DFT (r2SCAN) gives Al4Cu3Ru (space group P4/mmm, no. 123) a volume per atom of 13.0 A^3/atom.
Experimentally, CuEuAs (hexagonal BeZrSi-type, P63/mmc) has an ordered moment of 6.95 μB (for Eu, 1.5 K, powder neutron diffraction). BEEF-vdW gives CuEuAs (space group I41md, no. 109) a DOS near EF (about ±0.2 eV) of 1.196 states/eV per atom, a DOS spin polarization near EF of 98.86 % and a maximum site-projected spin moment of 6.575 μB.
r2SCAN+rVV10 gives Al6PtNi3La (space group Amm2, no. 38) (on the lattice of LaNi3PtGa6) a DOS near EF (about ±0.4 eV) of 0.406 states/eV per atom.
DFT (LDA) gives spinel ZnGa2O4 (space group Fd-3m) (+1.6% uniaxial strain along [001], other dimensions held) (remark: doubtful) a hole conductivity effective mass (directional harmonic mean) of 1.624 m0.
SevenNet-l3i5 (machine-learned potential) predicts that TiZnCd2 (space group P4/mmm) has a volume per atom of 18.5 A^3/atom.
DFT (r2SCAN) predicts that VB3 (space group R-3m, no. 166) (-0.8% uniaxial strain along [1-100]) has a DOS near EF (about ±0.2 eV) of 0.149 states/eV per atom, a strain energy Es of 0.880 meV/atom and a uniaxial stress (tension positive) of -4.524 GPa.
LDA+U predicts that NbIr2VO8 (space group Cmm2, no. 35) has a theoretical minimum vertical band gap of 0.413 eV.
DFT (r2SCAN) predicts that LaYAl2O6 (space group Imm2) (-1.6% uniaxial strain along [100]) has an electron band mass of 0.77 m0.
DFT (r2SCAN) gives B2AsSb (space group R3m, no. 160) a Debye temperature from elastic constants of 563.5 K.
DFT (r2SCAN) gives Zr5BSn3 (space group P63/mcm, no. 193) (-0.5% uniaxial strain along [1-100]) a mean ε_trans of 0.113 %.
PBEsol+DMFT predicts that Al2RhFe (space group P4/mmm, no. 123) (on the lattice of FeCoAl2) has a maximum dynamically screened moment of a d shell in the paramagnetic state of 0.321 μB, a largest unscreened (instantaneous) d-shell local moment of 1.585 μB and a m*/m_band of 1.409.
DFT (r2SCAN) predicts that SnAg2CaS4 (space group I222, no. 23) has a hole conductivity effective mass (directional harmonic mean) of 0.449 m0.
hybrid DFT (HSE06) gives ordered Mg0.5Zn0.5SnSb2 (space group I-4, no. 82) a volume per atom of 33.1 A^3/atom.
DFT (PBEsol) predicts that Ru3FeSc2C2P2 (space group Cm, no. 8) (+0.8% biaxial strain in the (100) plane) has a theoretical band gap of 0.00 eV.
hybrid DFT (HSE06) predicts that SnPt6W (space group P4/mmm, no. 123) has a DOS near EF (about ±0.2 eV) of 0.613 states/eV per atom.
hybrid DFT (HSE06) predicts that B7N3P3As (space group Imm2) (+1.6% uniaxial strain along [001]) has a theoretical minimum vertical band gap of 1.233 eV.
B1WC gives ZnAuAgSiS4 (space group I-4, no. 82) (+2% biaxial strain in the (001) plane) a theoretical minimum vertical band gap of 1.766 eV.
DFT (r2SCAN) gives alpha-cadmium diphosphide a hole conductivity effective mass (directional harmonic mean) of 0.559 m0.
DFT (PBEsol) predicts that Mn8Ge (space group I4/mmm) has a DOS near EF (about ±0.2 eV) of 1.214 states/eV per atom.
hybrid DFT (HSE06) predicts that ordered Cu2Zn0.5Cd0.5O4 (space group F-43m, no. 216) has a maximum site-projected spin moment of 0.994 μB.
DFT (PBEsol) gives Gd2B3C2 (space group Cmmm) a volume per atom of 12.1 A^3/atom.
r2SCAN-L gives RbMoTeO6 (space group P-31c) a DOS near EF (about ±0.4 eV) of 0.186 states/eV per atom.
PET-OMAD-S (machine-learned potential) predicts that SnMoNbC (space group P-3m1, no. 164) has a bulk modulus of 167 GPa.
DFT (r2SCAN) predicts that ordered Ba0.5Sr0.5NiZnGe2 (space group C222, no. 21) (at 12 GPa) has a volume per atom of 17.2 A^3/atom.